platinum pentafluoride in C2/c; HSE06 hybrid DFT; calculated band gap Eg: 2.00 eV
C8H14S4 in P-1; r²SCAN+rVV10; calculated band gap Eg: 3.78 eV
NiMnIO6 in C2/c; HSE06 hybrid DFT; calculated band gap Eg: 1.24 eV
PaPuCl5 in P21/m; HSE06 hybrid DFT; calculated band gap Eg: 0.68 eV
rhombohedral C60 polymer (carbon); HSE06 hybrid DFT; calculated band gap Eg: 1.32 eV [expt.: C (diamond, Fd-3m): band gap = 5.33 eV (indirect)]
chromium diselenide in R3m; HSE06 hybrid DFT; calculated band gap Eg: 0.35 eV [expt.: CrSe2 (1H (trigonal prismatic) monolayer, P63/mmc): band gap = 0.75 eV (monolayer, film, nanostructure, scanning tunneling spectroscopy)]
CuMnF6 in R-3; HSE06 hybrid DFT; calculated band gap Eg: 3.08 eV
calcium hexafluorotitanate in Fm-3m; HSE06 hybrid DFT; calculated band gap Eg: 7.06 eV